Crystal, Symmetry, Case, Theory, Remark, Result, measured
rock-salt zinc oxide, "Fm-3m, cubic", -, MACE-MPA-0 (machine-learned potential), -, bulk modulus 183 GPa, "bulk modulus 202.5 GPa (powder, 300 K, high-pressure X-ray diffraction)"
Na2NbO6V, "Fm-3m, cubic", -, SevenNet-0 (machine-learned potential), -, average volume per atom 12 Å^3/atom, -
Mo2Se3Te, "P3m1, trigonal", under uniaxial strain of -0.5% in the [11-20] direction, vdW-DF-C09, -, direction-averaged hole mass mh (harmonic mean) 1.155 m₀, -
HfTe2, P-3m1, at 4 GPa, PBE+D3(BJ), -, ab-plane ρ × λ 18.13 10⁻¹⁶ Ω m²; ρλ product along [001] 56.48 10⁻¹⁶ Ω m², -
MoS2Se2Ta, "P-6m2, hexagonal", -, PBE+D3(BJ), -, formation enthalpy -0.9 eV per atom, -
Al5Nb, "R-3c, rhombohedral", -, MACE-MPA-0 (machine-learned potential), -, C44 84.30 GPa, -
CdSSeZn, "Pm, monoclinic", -, PBE, -, effective mass of electrons 0.10 m₀, -
SSeW, "R3m, rhombohedral", P = 3 GPa, GLLB-SC, -, calculated Eg^dir 2.133 eV, "SSeW (alloy, P63/mmc): optical gap 1.77 eV (1 layer, micro-photoluminescence peak)"
2H-WTe2, P63/mmc, -, r²SCAN+rVV10, -, average volume per atom 26 Å^3/atom, -
β-molybdenum disilicide, "P6222, hexagonal", ε_biax = +2% in the (0001) plane, PET-OMat-S (machine-learned potential), -, ΔE vs. the undeformed cell 11.27 meV/atom; avg. in-plane stress (+ = tension) 6.308 GPa, -
AlGa2InSe4, "P3m1, trigonal", -, PET-OMat-S+D3(BJ) (machine-learned potential), -, average volume per atom 26 Å^3/atom, -
Mg2N4SiSn, "C2, monoclinic", -, PBE0@PBE, -, calculated band gap Eg 4.1 eV, -
Ag2Cu4GaSn, "Amm2, orthorhombic", "+2% equibiaxial strain in (010), other strain components zero", r²SCAN+rVV10, -, DOS within ~0.2 eV of EF 0.264 states/eV per atom, -
Co2NiSi6, "P-3m1, trigonal", -, PBEsol, -, average volume per atom 13 Å^3/atom, -
cubic potassium hexafluorosilicate, -, "ε = +1.6% along [001], all other strain components zero", BLYP, -, "ΔE vs. the undeformed cell 0.558 meV/atom; uniaxial stress (+ tensile, − compressive) 0.758 GPa", -
N2NbZr, "Imma, orthorhombic", -, r²SCAN, -, theoretical density 7.745 g/cm³; nearest-neighbor distance averaged over all atoms 2.243 Å; a-axis lattice constant 6.368 Å; unit cell dimension b 8.993 Å; lattice constant c 6.354 Å, -
In2GaAlN4, Cm, +0.75% uniaxial strain along [100], GFN1-xTB (tight binding), -, average volume per atom 15 Å^3/atom, -
Ge2Si, "Pmn21, orthorhombic", -, LDA, -, calculated band gap Eg 0.4 eV, -
Mo2SSeTe2, "P-6m2, hexagonal", "P-6m2 ordering, 0% unlike pairs", PBE0, doubtful: it includes the strain energy of another functional's geometry, relative energy vs. P3m1 ordering 2.928 meV/atom, -
Al (aluminum), -, -, PBEsol, -, bulk modulus 83 GPa, bulk modulus 75 GPa (293 K)
Li3Mn4NaO8, "C2/m, monoclinic", -, PBE+U, -, "a-axis lattice constant 10.15 Å; unit cell dimension b 6.224 Å; lattice constant c 6.199 Å; ∠(a, c) of the conventional cell 126.2 °", -
O8V3W, "Pmmm, orthorhombic", -, PET-OMat-S (machine-learned potential), doubtful: it relaxed to a cell whose proportions differ from the given one's by over 8%, frequency of the lowest Γ-point optical mode (negative values denote imaginary frequencies) 82.80 1/cm, -
rock-salt HfN, Fm-3m, -, r²SCAN, -, DOS within ~0.2 eV of EF 0.301 states/eV per atom; mean Fermi speed 11.02 10⁵ m/s, -
HfS8Zr3, "R-3m, rhombohedral", -, PBEsol, -, theoretical density 5.322 g/cm³; nearest-neighbor distance averaged over all atoms 2.532 Å; a-axis lattice constant 4.691 Å; lattice constant c 34.81 Å; average distance from the S site to its 4 nearest neighbors 2.683 Å, -
GaIn3S4, "P3m1, trigonal", -, MACE-MPA-0+D3(BJ) (machine-learned potential), without LO-TO splitting, highest Γ-point phonon frequency 311 1/cm, -
Ba3Ti2SnO9, P4/mmm, +1.6% biaxial strain in the (100) plane, PBE+U, -, calculated Eg^dir 1.905 eV, -
CGeSiSn, "Pmm2, orthorhombic", -, PET-OMAD-S (machine-learned potential), -, formation enthalpy 0.4 eV per atom, -
CrF6K2Mg, "I4/mmm, tetragonal", P = 5 GPa, CHGNet 0.3.0 (machine-learned potential), -, average volume per atom 13 Å^3/atom, -
BaO9Sr2Ti3, "P-3m1, trigonal", -, PBE, doubtful: it includes the strain energy of another functional's geometry, formation enthalpy -3.1 eV per atom, -
Ir4LiO8Sc, "F-43m, cubic", -, PBE, -, theoretical density 9.332 g/cm³; nearest-neighbor distance averaged over all atoms 2.066 Å; a-axis lattice constant 8.773 Å; average distance from the Sc site to its 4 nearest neighbors 2.067 Å, -
O4Sn3Zn, "P4mm, tetragonal", -, rVV10, -, average volume per atom 18 Å^3/atom, -
epsilon-FeSi, P213, at 4 GPa, LDA, without LO-TO splitting, highest Γ-point phonon frequency 501 1/cm, "FeSi (cubic B20, P213) at ambient pressure: highest zone-centre phonon 436 cm⁻¹ (Raman scattering)"